Simulation summary

## Cd2GeSiAs4 (space group I-4)
DFT (r2SCAN) results
formation energy: -0.2 eV/atom

## TiSi2 (space group P6422)
DFT (LDA) results
formation energy: -0.6 eV/atom
experiment: TiSi2 (Fddd): formation enthalpy = -160 kJ/mol, or -0.554 eV/atom (mass spectrometry)

## Zn2Cd4SSe5 (space group P3m1)
DFT (r2SCAN) results
formation energy: -0.8 eV/atom

## Ni2Rh3 (space group C2/m)
DFT-PBEsol results
formation energy: 0.0 eV/atom

## ordered Ta0.5Nb0.5N (space group Pmm2)
RPA@r2SCAN results
formation energy: -1.3 eV/atom

## Zn4Cd3Te7 (space group R3m)
DFT (r2SCAN) results
formation energy: -0.5 eV/atom

## MgHf3N4 (space group Pm-3m)
BEEF-vdW results
formation energy: -1.6 eV/atom

## NbWMoSi6 (space group Fmm2)
r2SCAN+SOC results
formation energy: -0.4 eV/atom

## AgScBa2O4 (space group P4/mmm)
DFT (r2SCAN) results
formation energy: -2.7 eV/atom

## Al3GaN3P (space group Amm2)
DFT-PBEsol results
formation energy: -0.9 eV/atom

## Hf2TiSe6 (space group R-3)
optB88-vdW results
remark: doubtful: it includes the strain energy of another functional's geometry
formation energy: -1.4 eV/atom

## TlHI2 (space group C2/c)
DFT (LDA) results
formation energy: -0.5 eV/atom

## SnHfSr2O6 (space group C2/m)
r2SCAN+D3(BJ)-ATM results
formation energy: -3.1 eV/atom

## V2TiSi6 (space group C222)
PET-MAD-S 1.6 (machine-learned potential) results
formation energy: -0.5 eV/atom

## ScYRb2Se4 (space group P2/m)
SevenNet-0 (machine-learned potential) results
formation energy: -1.7 eV/atom

## ZnLiKTe2 (space group I-4m2)
PET-OMAD-S (machine-learned potential) results
formation energy: -0.8 eV/atom